First-principles data

MoSeTe in Cm, sheet, 2 layers by LDA (remark: doubtful) → ionization potential 5.14 eV
TiPtSi in F-43m by r2SCAN → frequency of the highest optical mode at Γ in the computed cell 373.3 cm-1
InGaNAs in P3m1, (11-20) facet, 5.6 Å film by PBE → ionization potential 4.79 eV
HgCdSTe in R3m by PBEsol → volume per atom 29.4 Å³ per atom
ilmenite NaSbO3 in R-3, (11-20) surface, 10.7 Å film by CHGNet 0.3.0 (machine-learned potential) → surface energy γ 0.83 J/m^2
Ga4P3As in P-4m2 by PBE → length of lattice vector a 3.935 angstrom, unit-cell parameter c 11.12 angstrom
WTiSe4, sheet by PBE → formation energy -0.70 eV atom⁻¹
Ca<sub>2</sub>ZrTiO<sub>6</sub> in I4/m by PBE → volume per atom 12.4 Å³ per atom
GeSi<sub>2</sub>N<sub>4</sub> in Imma, oxygen on the nitrogen site (O<sub>N</sub>) (next to 1 Ge and 3 Si), 1 in 16 by r2SCAN → computed largest energy gap near the Fermi level 2.324 eV, computed E<sub>LUMO</sub> − E<sub>HOMO</sub> 0.000 eV
CuGaAl in F-43m, (110) surface, 12.2 Å film by PBEsol → mean nearest-neighbour distance 2.483 angstrom, distance between the top and bottom atomic planes of the slab 10.26 angstrom, min. internuclear distance 2.472 angstrom
Al<sub>2</sub>SeS in P3m1, arsenic on the sulfur site (As<sub>S</sub>) (site 2 of 4), 1 in 12 by PBE0@PBE (remark: doubtful) → computed largest energy gap near the Fermi level 1.309 eV, total spin magnetic moment of the cell 1 μ_B
anatase TiO2 in I41/amd, (110) surface, 5.3 Å film by PBEsol → surface energy γ 1.06 J/m^2 [experiment: TiO2 (anatase, I41/amd): mean surface energy = 0.7 J/m²]
BaMgSi in P4/nmm by r2SCAN → volume per atom 28.2 Å³ per atom [experiment: volume = 27.88 Å³/atom (diffraction)]
Re<sub>3</sub>S<sub>4</sub>Cl in P-1 by PET-MAD-S 1.6+D3(BJ) (machine-learned potential) → min. optical phonon freq. at Γ (imag. as negative) 61.13 cm-1
CaZrSi<sub>2</sub>, film, in (010) orientation,, about 8 Å thick (on the ordered crystal's own axes), with La for the outermost Ca by LDA → computed energy gap 0.00 eV
Na<sub>3</sub>MnCAsO<sub>7</sub> in P2<sub>1</sub>/m by PBE → magnetization M 0.38 μ_B/atom
NbWMoC3 in P3m1, B substituting for C (next to 3 Mo and 3 Nb), 1 in 12 by PBE → length of lattice vector a 2.966 angstrom, unit-cell parameter c 8.600 angstrom, average nearest-neighbor distance at the 6-coordinate dopant site 2.257 angstrom, ΔV<sub>atom</sub>/V<sub>atom</sub> 0.796 %
V3Si4As2 in C222, (001) surface, 6.4 Å film by PET-MAD-S 1.6 (machine-learned potential) → surface energy γ 2.03 J/m^2
In3Ga3Sb2As4 in Cm, (010) surface, 19.2 Å film by LDA (remark: doubtful: it includes the strain energy of another functional's geometry) → surface energy γ 0.70 J/m^2
ZrGeTe in P4/nmm, P substituting for Te, 1 in 8 by LDA → substitutional energy 0.17 eV
HfTi<sub>2</sub>N<sub>3</sub> in I4/mmm, niobium on the hafnium site (Nb<sub>Hf</sub>), 1 in 5 by PBEsol → near-Fermi-level density of states (DOS, window half-width ≈ 0.4 eV) 0.392 states/eV per atom
Cs<sub>2</sub>LiVS<sub>4</sub> in Fddd, (100) facet, 5.8 Å film by revPBE (remark: doubtful: the gap is so narrow that the bands may be crossed or inverted) → computed minimum direct energy gap 0.095 eV
Hf3C2N in C2/m by PBEsol → min. internuclear distance 2.266 angstrom
Pb<sub>2</sub>SSe in Pmm2 by r2SCAN → volume per atom 28.3 Å³ per atom
zincblende aluminum phosphide in F-43m, (110) facet, 3.9 Å film by PBE → surface energy γ 0.71 J/m^2
TiMoSi2 in Pmn21, (100) surface, 7.9 Å film by PBEsol → mean nearest-neighbour distance 2.431 angstrom, distance between the top and bottom atomic planes of the slab 5.957 angstrom, min. internuclear distance 2.341 angstrom
tetragonal iron telluride in P4/nmm, atomically thin sheet, 1 layer by rev-vdW-DF2 → formation energy 0.05 eV atom⁻¹
tetragonal ZrOS in P4/nmm by r2SCAN → computed largest energy gap near the Fermi level 1.188 eV, computed E<sub>LUMO</sub> − E<sub>HOMO</sub> 1.188 eV
Ti<sub>2</sub>SiGe<sub>3</sub> in P2/c by BLYP → near-Fermi-level density of states (DOS, window half-width ≈ 0.4 eV) 0.433 states/eV per atom
Ga4Al2P5N in C2, Pb substituting for Al, 1 in 6 by PET-OMAD-S (machine-learned potential) → substitutional energy 2.62 eV
rutile VO2 in P42/mnm, (100) surface, 6.9 Å film by PBE+U (remark: doubtful) → vacuum work function 5.52 eV [experiment: VO2 (P21/c): work function = 4.81 eV]
CaCd<sub>2</sub>Sb<sub>2</sub> in P-3m1, (10-11) facet, 7.1 Å film by PBE+D3(BJ) (remark: doubtful: it includes the strain energy of another functional's geometry) → surface energy γ 0.75 J/m^2